Calculated properties

In the lab, BaMoO4 (I41/a) shows a volume of 16.67 Å³/atom (298 K, diffraction).
Task: estimate the PBEsol, at 300 K with vibrations result for tetragonal BaMoO₄.
Answer: V(300 K) from PBEsol including phonons 16.59 Å^3/atom